ScGaO3 (C2/m) by DFT-PBEsol -> static dielectric constant 13.4
WSSe, sheet by DFT-PBE (remark: doubtful) -> electron affinity 3.36 eV
NiSi2 (I4/mcm) by DFT-PBEsol -> volume 12.2 Å³ per atom [experiment: NiSi2 (Fm-3m): volume 13.17 Å³/atom (diffraction)]
ordered W0.5Mo0.5N (P3m1) by SevenNet-0 (machine-learned potential) -> shear modulus (Hill average) 32.00 GPa, Young's modulus (Hill average) 92.52 GPa, elastic constant C11 333.4 GPa, elastic constant C12 222.7 GPa, elastic constant C13 225.6 GPa, elastic constant C33 625.0 GPa
GdVO4 (I4_1/amd), (110) facet, 5.1 Å slab by DFT-PBE -> surface energy 0.64 J/m²
cubic SrF2, (111) facet, 13.5 Å slab by rSCAN (remark: doubtful: it includes the strain energy of another functional's geometry) -> surface energy 0.45 J/m² [experiment: surface energy 0.43 J/m² (single crystal, (111) face, cleavage)]
Ga3PAs2 (P3m1), Se substituting for P, under +0.5% of biaxial strain in the (0001) plane ({111} on the underlying cubic axes), 1 in 4 by DFT-PBE -> lattice constant a 4.025 Å, lattice constant c 9.887 Å, mean distance from the doped site to its 4 nearest neighbours 2.596 Å, change in volume per atom 1.072 %
FeNiB2 (Pmn2_1), (010) facet, 5.1 Å slab by DFT-PBEsol -> surface energy 2.77 J/m²
NbV2B3 (I4/mmm) by DFT (LDA) -> formation energy -0.43 eV per atom
rhombohedral SbI3 (R-3), sheet, 3 layers by r2SCAN+rVV10 -> calculated smallest direct gap 2.272 eV [experiment: bulk SbI3 (R-3): band gap 2.3 eV]
FeCoNi2B4 (Pm), Al_Fe center, 1/4 substitution by DFT (LDA) -> substitution energy 1.86 eV
La3Sn (Pm-3m) by DFT-PBE -> formation energy -0.49 eV per atom
CaSb2 (P2_1/m) by optB86b-vdW -> density of states within about 0.4 eV of the Fermi level 0.292 states/eV per atom
ordered InP0.5As0.5 (Pmn2_1), (100) facet, 4.3 Å slab by PET-OMat-S (machine-learned potential) -> surface energy 0.41 J/m²
Sn (P6_3/mmc), Sb_Sn center (site 1 of 2), 12.5% Sb doping by SCAN -> density of states within about 0.4 eV of the Fermi level 0.333 states/eV per atom
LaSc2BiO6 (R3), V_Sc^{0} center (site 2 of 2), 30-atom supercell, elemental reference states by revPBE (remark: doubtful: it includes the strain energy of another functional's geometry) -> formation energy 11.64 eV
wurtzite ZnO (P6_3mc), (10-10) facet, 8.4 Å slab by PBEsol+D3(BJ) -> surface energy 1.57 J/m²
MgZnO2 (R-3m), Bi substituting for Zn, 1 in 8 by optB86b-vdW (remark: doubtful: it includes the strain energy of another functional's geometry) -> substitution energy 4.00 eV
ordered MoS1.5Se0.5 (Pmn2_1), sheet, number of layers: 1 by HSE06@PBE -> calculated smallest direct gap 2.279 eV
AlGaMgO4 (R3m), (11-20) facet, 7.9 Å slab by HSEsol -> ionization potential 6.98 eV
TiP (P63/mmc), (11-20) surface, 6.9 Å film by DFT-PBEsol -> surface energy 1.90 J/m²
Sn2SiGeSe8 (P-1) by MACE-MPA-0 (machine-learned potential) -> volume 26.1 Å³ per atom
In2GaAl2Sb5 (Imm2), (100) facet, 6.8 Å slab by DFT-PBE -> electron affinity 4.49 eV
rock-salt CdO, (001) facet, 11.8 Å slab by DFT (LDA) (remark: doubtful: it includes the strain energy of another functional's geometry) -> surface energy 0.86 J/m² [experiment: CdO (Fm-3m): mean surface energy 0.5 J/m² (rough surface enthalpy from heat of dissolution of powder, heat of solution calorimetry)]
LaNi2Ge2 (I4/mmm), (100) surface, 6.2 Å film by MACE-MPA-0 (machine-learned potential) -> surface energy 1.20 J/m²
YScInN3 (Imm2), (010) facet, 7.1 Å slab by DFT-PBE -> ionization potential 3.88 eV
TaTiB2 (R-3m), (10-10) facet, 3.7 Å slab by DFT-PBE -> mean distance to the nearest neighbour 2.005 Å, distance between the film's outermost nuclei 2.224 Å, shortest distance between two atoms 1.802 Å
Sr2AlInSn2 (P6_3mc) by DFT-HSE06 -> calculated band gap 0.00 eV
C49 TiSi2, (001) facet, 3.6 Å slab by DFT (LDA) -> work function 4.55 eV [experiment: TiSi2 (Fddd): work function 4 eV (approximate mid-value of reported values)]
Li4BaN2 (I41/amd) by PET-OMat-S (machine-learned potential) -> elastic constant C44 3.53 GPa
Al5GaSe3S3, sheet by PET-OMAD-S (machine-learned potential) -> energy of mixing from Ga2SeS and Al2SeS as such sheets 3.299 meV/atom
ZrOSe (P4/nmm), H_i^{0} center, 24-atom supercell, elemental reference states by DFT-PBE (remark: doubtful: it includes the strain energy of another functional's geometry) -> formation energy 2.04 eV